{"compound": "dirhodium trisulfate", "space_group": "R-3", "method": "HSE06 hybrid DFT", "calculated min. direct gap [eV]": 3.71, "calculated band gap with SOC [eV]": 3.66}
{"compound": "GeOsSe", "space_group": "P2_1/c", "method": "r2SCAN+rVV10", "net spin moment [μB per atom]": 0.00}
{"compound": "NaSiSe2", "space_group": "P2/c", "method": "the study of doping limits (r2SCAN, against HSE06's band edges)", "p-type pinning energy relative to the VBM [eV]": 1.14, "n-type Fermi-level pinning position below the conduction band edge [eV]": 1.76, "doping limit (lesser of n-type and p-type) [eV]": 1.14}
{"compound": "hafnium(IV) oxide", "space_group": "P4_2/nmc", "method": "HSE06 hybrid DFT", "calculated min. direct gap [eV]": 6.45, "observed": "HfO2 (monoclinic, P21/c): smallest direct gap = 5.61 eV (powder, 300 K, diffuse reflectance)"}